DFT results

Stillinger-Weber (force field) gives CdZnSSe in P3m1 a V/N of 23.6 Å^3/atom.
LDA predicts that HfVN$_{2}$ in P$\bar{6}$m2 has a V/N of 9.7 Å^3/atom.
PBEsol predicts that TaNb$_{7}$N$_{8}$ in Fmm2 (-1% uniaxial strain parallel to [001]) has a V/N of 10.6 Å^3/atom.
PBEsol predicts that GaAl$_{3}$O$_{6}$ in Pm has a V/N of 9.5 Å^3/atom.
PET-OMat-S (machine-learned potential) gives MoSn$_{3}$S$_{8}$ in R$\bar{3}$m a V/N of 24.3 Å^3/atom.
LDA gives SnSi$_{4}$Ge$_{5}$ in I$\bar{4}$m2 a V/N of 21.8 Å^3/atom.
PBEsol gives BaFe2P2 in I4/mmm a V/N of 17.4 Å^3/atom. Experimentally, it has a volume of 18.35 Å³/atom (diffraction).
PBE gives AgLi$_{7}$O$_{4}$ in R$\bar{3}$m a V/N of 12.8 Å^3/atom.
PBE+D3(BJ) gives HfZrS$_{2}$Se$_{2}$ in P$\bar{3}$m1 a V/N of 23.0 Å^3/atom.
PBEsol gives B$_{2}$NP in R3m a V/N of 8.7 Å^3/atom.
PBEsol gives R-niobia a V/N of 13.9 Å^3/atom. In the lab, it shows a volume of 14.64 Å³/atom (diffraction).
GFN1-xTB (tight binding) gives SiSn in Pmma a V/N of 26.9 Å^3/atom.
PBE+D3(BJ) gives V$_{2}$WMoS$_{8}$ in Pmm2 ((010) in-plane biaxial strain of -3%) a V/N of 16.0 Å^3/atom.
LDA gives indium(III) nitride a V/N of 15.1 Å^3/atom. Experimentally, InN (P63mc) has a volume of 15.39 Å³/atom (diffraction).
PET-OMAD-S (machine-learned potential) gives Mo$_{7}$RuN$_{8}$ in P$\bar{3}$m1 ((0001) in-plane biaxial strain of -1%) a V/N of 9.7 Å^3/atom.
PBEsol gives BaSrHf2O6 in P4/mmm (-1% biaxial strain in the (001) plane) a V/N of 13.9 Å^3/atom.
PBE+SOC gives Sn$_{7}$C in Amm2 a V/N of 31.6 Å^3/atom.
PBEsol predicts that bismuth orthovanadate in Cmmm has a V/N of 12.7 Å^3/atom. In the lab, BiVO4 (Pbcn) shows a volume of 13.46 Å³/atom (diffraction).
PET-OMat-S (machine-learned potential) predicts that PdPt$_{2}$Co$_{3}$O$_{6}$ in C2/m (pressurized to 4 GPa) has a V/N of 10.3 Å^3/atom.
PBEsol predicts that In$_{4}$PAs$_{3}$ in Pmm2 has a V/N of 27.5 Å^3/atom.
PBEsol gives zinc chromite in I4$_{1}$/amd a V/N of 10.1 Å^3/atom. Measurements on ZnCr2O4 (Fd-3m) find a volume of 10.32 Å³/atom (298 K, diffraction).
r²SCAN predicts that K$_{2}$TiWO$_{6}$ in Amm2 has a V/N of 12.5 Å^3/atom.
LDA predicts that cubic K3Bi in Fm-3m has a V/N of 35.8 Å^3/atom. Measurements on K3Bi (P63/mmc) find a volume of 45.17 Å³/atom (diffraction).
PET-OMat-S (machine-learned potential) gives Fe2CoNiB4 in Pm a V/N of 7.9 Å^3/atom.
PBEsol gives In6P4SbAs in Cm a V/N of 27.2 Å^3/atom.
PBE predicts that Heusler MnCo$_{2}$Sb in Fm$\bar{3}$m has a V/N of 13.6 Å^3/atom.
PBEsol gives AlCu$_{2}$InO$_{4}$ in P$\bar{3}$m1 ((0001) in-plane biaxial strain of -0.8%) a V/N of 11.7 Å^3/atom.
MACE-MPA-0 (machine-learned potential) gives lithium hydrogen sulfide in Pmc2$_{1}$ a V/N of 16.0 Å^3/atom. When it is measured, the volume is 15.81 Å³/atom (diffraction).
MACE-MPA-0 (machine-learned potential) gives Ba2MgOsO6 in Fm-3m (at 3 GPa) a V/N of 13.4 Å^3/atom.
PET-MAD-S 1.6 (machine-learned potential) gives Ag$_{2}$Li$_{3}$F$_{5}$ in I4/mmm (pressurized to 1.5 GPa) (remark: doubtful: it relaxed to a cell whose proportions differ from the given one's by over 8%) a V/N of 10.6 Å^3/atom.
r²SCAN predicts that Pt$_{2}$Al$_{3}$ in P$\bar{3}$m1 (pressurized to 10 GPa) has a V/N of 15.1 Å^3/atom.
PBE+D3(BJ) predicts that CoSnH$_{3}$ in Cmcm (-1.5% uniaxial strain parallel to [001]) has a V/N of 9.9 Å^3/atom.